Simulation summary

DFT-PBEsol predicts that NaCl-type LiBr has a static εr of 12.4. As measured, it has a static permittivity of 13.25 (tabulated).